{"compound": "CuPt-ordered GaInSb2", "method": "PBEsol", "average volume per atom [Å^3/atom]": 32}
{"compound": "Pt", "space_group": "Fm-3m", "method": "MS2", "C44 [GPa]": 71.88, "experimental value": "C44 73.4 GPa (single crystal, 300 K, inelastic X-ray scattering)"}
{"compound": "In4ScAlN6 (indium scandium aluminum nitride)", "space_group": "P3m1", "method": "PET-OMat-S (machine-learned potential)", "average volume per atom [Å^3/atom]": 15}
{"compound": "AlVSe4", "system": "sheet, +0.75% biaxial strain in its plane", "method": "r²SCAN", "work function φ [eV]": 5.6}
{"compound": "GaSe (gallium selenide)", "system": "free-standing 2D crystal, +1.2% in-plane biaxial strain", "method": "PBEsol", "calculated bandgap energy [eV]": 1.8}
{"compound": "rock-salt TlBr", "space_group": "Fm-3m", "method": "PBEsol", "calculated bandgap energy [eV]": 1.8, "experimental value": "TlBr (Pm-3m): band gap 2.68 eV"}
{"compound": "BaSrHf2O6 (barium strontium hafnium oxide)", "space_group": "P4/mmm", "system": "ordered P4/mmm structure with 67% unlike-atom pairs", "method": "PET-OMAD-S+D3(BJ) (machine-learned potential)", "E_rel (reference: P4/mmm ordering, 33% unlike pairs) [meV per atom]": 1.776}
{"compound": "HFeO2", "space_group": "Cm", "method": "PBEsol", "calculated bandgap energy [eV]": 0.0}
{"compound": "Ge7Sn", "space_group": "Cm", "method": "PET-OMat-S (machine-learned potential)", "ΔHf [eV atom⁻¹]": 0.0}
{"compound": "wurtzite AlSb", "method": "r2SCAN+D4", "hole effective mass mh* harmonically averaged over directions [m₀]": 0.244, "experimental value": "AlSb (F-43m): hole mass 0.4 m_e"}
{"compound": "In2GaAlP4", "space_group": "Cm", "method": "PBEsol", "lowest Γ-point phonon frequency excluding acoustic modes (imaginary reported as negative) [cm-1]": 56.07}
{"compound": "BN", "space_group": "F-43m", "system": "at 4.5 GPa", "method": "GW (G0W0@PBE)", "calculated bandgap energy [eV]": 6.1, "experimental value": "BN (zincblende, F-43m) at ambient pressure: band gap 6.4 eV (300 K, indirect)"}